Simulation summary

Within DFT-PBEsol, Ag5Sn (No. 155) ((10-10) biaxial strain, ε = +3.6%) is found to have a volume of 18.3 Å³ per atom.

MgFeF6 (No. 148) ((0001) biaxial strain, ε = +0.8%) was studied in r2SCAN+rVV10, where its volume equals 11.6 Å³ per atom.

Within AM05, TiNiAs (No. 194) is found to have a volume of 13.5 Å³ per atom.

Al2B5N6P (No. 160) was studied in HSE12s, where its volume equals 7.8 Å³ per atom.

ordered Cs0.5Rb0.5LaO2 (No. 187) ((0001) biaxial strain, ε = -1.5%) was studied in DFT-r2SCAN, where its volume equals 20.0 Å³ per atom.

Within rev-vdW-DF2, CsAcTeSe (No. 160) ([11-20] axis strained uniaxially by +1%) is found to have a volume of 41.8 Å³ per atom.

YZr3Al8 (No. 160) was studied in DFT-r2SCAN, where its volume equals 18.2 Å³ per atom.

Within rVV10, SnSeTe (No. 186) (remark: doubtful: it relaxed to a cell whose proportions differ from the given one's by over 8%) is found to have a volume of 29.9 Å³ per atom.

Within PET-OMat-S (machine-learned potential), Cs2AsBr5 (No. 107) is found to have a volume of 43.1 Å³ per atom.

As2SeSBr2 (No. 6) was studied in HSE06+D3, where its volume equals 26.7 Å³ per atom.

Within DFT-PBEsol, Co2Ni2AsP (Imma) is found to have a volume of 11.4 Å³ per atom.

Within PET-OMAD-S+D3(BJ) (machine-learned potential), AgCu2PS4 (No. 121) is found to have a volume of 17.3 Å³ per atom.

Within DFT-r2SCAN, Ag3Al (Imm2) is found to have a volume of 16.7 Å³ per atom.

ordered In0.8Al0.2P0.6Sb0.4 (No. 44) (at p = 4 GPa) was studied in SevenNet-0 (machine-learned potential), where its volume equals 26.9 Å³ per atom.

Ta8CuRuRh2 (No. 139) was studied in PET-MAD-S 1.6 (machine-learned potential), where its volume equals 16.5 Å³ per atom.

Within SOGGA11, hafnium monosulfide (HfS) (No. 194) is found to have a volume of 17.2 Å³ per atom.

Within AM05, W3Ge4Si2 (No. 21) is found to have a volume of 14.3 Å³ per atom.

ordered PbSbO2Br0.5Cl0.5 (No. 38) ([001] axis strained uniaxially by +1.6%) was studied in DFT-PBEsol, where its volume equals 19.1 Å³ per atom.

Ga4Al2PSb5 (No. 156) was studied in vdW-DF-cx, where its volume equals 28.1 Å³ per atom.

Within r2SCAN+SOC, Sc2Si (No. 63) is found to have a volume of 20.5 Å³ per atom.

Sr3AlO4F (No. 140) was studied in r2SCAN+D3(BJ)-ATM, where its volume equals 14.0 Å³ per atom.

ScNi2Si2 (I4/mmm) was studied in DFT-PBEsol, where its volume equals 13.6 Å³ per atom.

In experiments on WC (P-6m2), the volume is 10.38 Å³/atom (diffraction). tungsten monocarbide (WC) (No. 11) was studied in DFT-PBEsol, where its volume equals 11.0 Å³ per atom.

Within r2SCAN+rVV10, SrAu2GeSn (No. 44) is found to have a volume of 22.6 Å³ per atom.

Within PET-MAD-S 1.6 (machine-learned potential), GaAl2BP4 (No. 156) is found to have a volume of 18.2 Å³ per atom.

Y6Co4NiPd (No. 139) ([100] axis strained uniaxially by -2.4%) was studied in HISS, where its volume equals 20.7 Å³ per atom.

RhPdCuAl (No. 216) (at p = 12 GPa) was studied in DFT-PBEsol, where its volume equals 12.4 Å³ per atom.

Within SevenNet-l3i5 (machine-learned potential), BaMn2As2O (No. 123) is found to have a volume of 20.2 Å³ per atom.

K4IBrCl2F4 (No. 38) was studied in SevenNet-0 (machine-learned potential), where its volume equals 25.4 Å³ per atom.

Mg6Ga3Si2Ge (No. 5) was studied in BEEF-vdW, where its volume equals 19.9 Å³ per atom.

Experimentally, AgPb2Br5 (C2/c) at ambient pressure has a volume of 29.22 Å³/atom (diffraction). AgPb2Br5 (No. 15) (at p = 1 GPa) was studied in DFT-r2SCAN, where its volume equals 28.9 Å³ per atom.

calcium diantimonide (CaSb2) (No. 11) was studied in MS0, where its volume equals 28.2 Å³ per atom.